Calculated properties

crystal, symmetry, experiment, method, remark, calculated band gap [eV]
magnesium niobium tungsten oxide Mg₄Nb₂WO₁₂, R3̄, -, HSE06, -, 4.43
TbPoF, P2₁3, -, HSE06, 4f levels left out, 2.92
(NO)(PF6), R3, -, r2SCAN+rVV10, -, 2.37
CdAlGe3Si3AsS, Cm, -, r²SCAN, -, 1.14
PrFeO4, P21/c, -, r2SCANh, 4f levels left out, 1.48
Cs2NiSe16, P42/nbc, -, HSE06, -, 1.54
PtWO4, P-1, -, r2SCAN+U, -, 0.89
HgCd2BeTe4, Pmn21, -, G0W0 with spin-orbit coupling, -, 1.59
chalcopyrite lithium gallium ditelluride, I4̄2d, band gap 2.41 eV, DD-RSH-CAM with spin-orbit coupling, -, 2.65
CuGaSnTe4, I-4, -, HSE06, -, 1.05
cesium zinc thallium germanide Cs₆ZnTl₆Ge₆, Pa3̄, -, r²SCAN, -, 0.68
ordered MgIn₂GeAs₀.₅P₃.₅, Cm, -, HSE06, -, 1.91
VSbO5, C2/c, -, r2SCAN+rVV10, -, 2.36
BiMgZnAlTe₂, P3m1, -, r2SCAN+rVV10, -, 0.94
NH4GaSiO4, Pna21, -, r²SCAN, -, 4.82
dicalcium plumbide, Pnma, band gap 0.46 eV (PbCl2 type), HSE06, -, 0.43